{"formula": "Br3 Cl1 O3 S2", "sg": "P-1", "xc": "r2SCAN+D4", "atomic volume [Å3/atom]": 24}
{"formula": "Mn1 N2 Re1", "sg": "P63/mmc", "xc": "DFT-r2SCAN", "largest local moment [μB]": 3.12, "saturation magnetic polarisation J_s [T]": 0.00, "magnitude of the spin polarisation P at the Fermi energy [%]": 0.0}
{"formula": "Hf2 Li4 S3 Se3", "sg": "P-62m", "xc": "DFT-PBE", "heat of formation [eV atom⁻¹]": -1.4}
{"formula": "NaAgFeF6", "sg": "C2", "xc": "r2SCAN+U", "density [g/cm^3]": 4.00}
{"formula": "Fe2 Mn1 O4", "sg": "Imma", "xc": "r2SCAN+U", "heat of formation [eV atom⁻¹]": -1.8, "measured": "Fe2 Mn1 O4 (Fd-3m): formation enthalpy -1230 kJ/mol, or -1.82 eV/atom (298 K, thermochemical tables)"}
{"formula": "Cs1 K3 O2", "sg": "R-3m", "xc": "DFT-HSE06", "magnetic moment [Bohr magnetons per atom]": 0.0}
{"formula": "Ag1 In3 Zr5", "sg": "P63/mcm", "xc": "DFT-r2SCAN", "heat of formation [eV atom⁻¹]": -0.3}
{"formula": "BiCdO2Br", "sg": "I4mm", "xc": "r2SCAN+rVV10", "density [g/cm^3]": 7.66, "E_compound − E_competing phases [meV per atom]": 46, "E_coh [eV atom⁻¹]": 3.45}